| crystal | symmetry | method | mean atomic volume [A^3/atom] | expt. |
|---|---|---|---|---|
| BaMg4Si3 (barium magnesium silicide) | P4/mmm, no. 123 | r2SCAN meta-GGA | 22.8 | volume 22.90 Å³/atom (293 K, diffraction) |
| Ag5Pb2O6 (silver lead oxide) | C2/m, no. 12 | r2SCAN meta-GGA | 15.7 | Ag5Pb2O6 (P-31m): volume 15.13 Å³/atom (diffraction) |
| rutile-type vanadium(II) fluoride | - | r2SCAN+rVV10 | 12.2 | volume 12.44 Å³/atom (diffraction) |
| PrAuSb2 | P4/nmm | r2SCAN+rVV10 | 25.5 | - |
| Tl3GeTe3 | R-3, no. 148 | r2SCAN+rVV10 | 33.2 | - |
| CuCl4 (copper chloride) | P-1, no. 2 | r2SCAN+rVV10 | 23.5 | - |
| BaTm2O4 | Fd-3m | r2SCAN+rVV10 | 16.6 | - |
| AcTe | Fm-3m | r2SCAN+rVV10 | 37.2 | - |
| Ta3MoB2 (tantalum molybdenum boride) | Amm2, no. 38 | r2SCAN meta-GGA | 13.1 | - |
| TaCrP (tantalum chromium phosphide) | Pnma, no. 62 | r2SCAN meta-GGA | 13.4 | - |
| La2Hf3N6 | I4/mmm | r2SCAN meta-GGA | 14.6 | - |
| ScCr2Be6 intermetallic | R-3m, no. 166 | r2SCAN meta-GGA | 10.8 | - |
| SrCaS2 | P-3m1 | r2SCAN+rVV10 | 25.3 | - |
| BaMnCuAs2 (barium manganese copper arsenide) | I-4m2, no. 119 | r2SCAN meta-GGA | 22.1 | - |
| K2Mn2VS4 (potassium manganese vanadium sulfide) | Ibam, no. 72 | r2SCAN+rVV10 | 22.4 | - |
| Fe2O3 (ferric oxide) | C2/m, no. 12 | r2SCAN+U+rVV10 | 11.0 | Fe2O3 (R-3c): volume 10.04 Å³/atom (diffraction) |
| BaCd2Bi2 intermetallic | Pnma, no. 62 | r2SCAN meta-GGA | 33.8 | - |
| K2CoCl4 | P21/m | r2SCAN meta-GGA | 28.6 | K2CoCl4 (P21/c): volume 28.35 Å³/atom (diffraction) |
| LiRuGa2 intermetallic | Fm-3m, no. 225 | r2SCAN meta-GGA | 13.5 | volume 14.03 Å³/atom (diffraction) |
| CsInP2O7 (cesium indium pyrophosphate) | P312, no. 149 | r2SCAN meta-GGA | 14.9 | CsInP2O7 (P21/c): volume 15.17 Å³/atom (293 K, diffraction) |
| MnPdO3 (manganese palladium oxide) | R-3, no. 148 | r2SCAN+U | 10.6 | - |
| FeSi-type AuBe | - | DFT (PBE) | 13.1 | volume 12.71 Å³/atom (diffraction) |
| KBiCu2O4 (potassium bismuth copper oxide) | P4/mmm, no. 123 | r2SCAN+rVV10 | 13.3 | - |
| Y2Mn7O10 (yttrium manganese oxide) | Pm, no. 6 | r2SCAN+U | 13.7 | - |
| DyIrSb (dysprosium iridium antimonide) | Pnma, no. 62 | DFT (PBE) | 21.4 | - |
| SrNiRuB2 (strontium nickel ruthenium boride) | P4/nmm, no. 129 | DFT (PBEsol) | 15.1 | - |
| PX-phase lead titanate | - | r2SCAN+rVV10 | 14.4 | volume 14.65 Å³/atom (293 K, diffraction) |
| Li6Ge2O7 | P-1, no. 2 | r2SCAN meta-GGA | 8.7 | - |
| PbFCl-type terbium oxychloride | - | DFT (PBE) | 17.4 | - |
| Cs2CrCl4 (cesium tetrachlorochromate(II)) | Cmce, no. 64 | r2SCAN+U+rVV10 | 31.2 | - |
| SrLa2Ga2O7 (strontium lanthanum gallium oxide) | I4/mmm, no. 139 | r2SCANh | 12.7 | - |
| Cu2CdSe6 (copper cadmium selenide) | Pnnm, no. 58 | r2SCAN meta-GGA | 21.5 | - |